InGa4AlP6 in Pmm2, no. 25 was studied in rSCAN, where its calculated bandgap equals 1.81 eV.

Ba2SnTiO6 in Fm-3m, no. 225 (-4.5% uniaxial strain along [110]) was studied in QSGW, where its calculated bandgap equals 5.75 eV.

Within r2SCAN meta-GGA, CsRbCu2SSe in Amm2, no. 38 is found to have a calculated bandgap of 1.74 eV.

Within vdW-DF-cx, Ba4AsS3 in Pm-3m, no. 221 (+2.4% biaxial strain in the (111) plane) is found to have a calculated bandgap of 0.00 eV.

Within LAK, WC-type NbN in P-6m2 is found to have a calculated bandgap of 0.00 eV. In the lab, NbN (Fm-3m) shows a band gap of 0 eV (a metal, no gap).

LiRuO3 in R-3, no. 148 was studied in HSE03 (remark: doubtful: the gap is so narrow that the bands may be crossed or inverted), where its calculated bandgap equals 0.10 eV.

Within DFT (PBEsol), LaY3Ag4O4 in I4mm, no. 107 is found to have a calculated bandgap of 0.00 eV.

Within evGW0@r2SCAN, Ge4Zn2O4Br3Cl in P1, no. 1 (at 2 GPa) is found to have a calculated bandgap of 3.49 eV.

Ga3AlP2As2 in Fmm2, no. 42 (+0.5% biaxial strain in the (100) plane) was studied in PBEsol+D3, where its calculated bandgap equals 1.12 eV.

ZnCdSeTe in P3m1, no. 156 was studied in WC, where its calculated bandgap equals 0.63 eV.

LaNaSeSO8 in P3m1 (on the lattice of LaAgSeSO8) was studied in TPSSh, where its calculated bandgap equals 5.16 eV.

Within DFT (PBEsol), RhGa in P213, no. 198 (+2% biaxial strain in the (001) plane, other dimensions held) is found to have a calculated bandgap of 0.00 eV.

Within SG4, MgCdHg2Se4 in I-42m is found to have a calculated bandgap of 0.20 eV.

C16H14IN3S2 in P1, no. 1 (at 4.5 GPa) was studied in PBEsol+D3, where its calculated bandgap equals 2.25 eV.

Within DFT (PBEsol), HfRuGe in P-6m2 (on the lattice of NbRuGe) is found to have a calculated bandgap of 0.00 eV.

C5H8NO3PS in P21/c (at 3 GPa) was studied in HSE06+D3(BJ), where its calculated bandgap equals 3.71 eV.